Computed values

| Compound | Symmetry | Functional | Atomic volume [Å^3/atom] | observed |
|---|---|---|---|---|
| K2PtAs2Se6 | P-3, #147 | r2SCAN+rVV10 | 27 | - |
| CaAg2PdF6 | C2/m, #12 | r2SCAN | 15 | - |
| YCo2RhSi2 | Imma, #74 | r2SCAN | 14 | - |
| C4H10O2SSn | Pnma, #62 | r2SCAN+rVV10 | 11 | volume 10.96 Å³/atom (293 K, diffraction) |
| AcTcO4Br | C2/m, #12 | r2SCAN | 21 | - |
| La2CoGe2 | C2/m, #12 | r2SCAN | 24 | - |
| Cu6MgOF11 | P1, #1 | r2SCAN+U | 12 | - |
| Ba2GaF8 | P-1, #2 | r2SCAN | 15 | - |
| TaFe2 | P63/mmc | r2SCAN | 14 | - |
| SrAgF6 | R-3m, #166 | r2SCAN | 13 | - |
| Ca4Au3Ge | Pmm2, #25 | r2SCAN | 25 | - |
| Heusler DyPd2In | - | r2SCAN | 19 | volume 18.97 Å³/atom (diffraction) |
| Ba2SrAl | P4/mmm | r2SCAN | 48 | - |
| MgZrNi2 | Fm-3m, #225 | r2SCAN | 15 | - |
| VCr2Ge | Ama2 | r2SCAN | 13 | - |
| LiZr5P6 | C2/m | r2SCAN | 18 | - |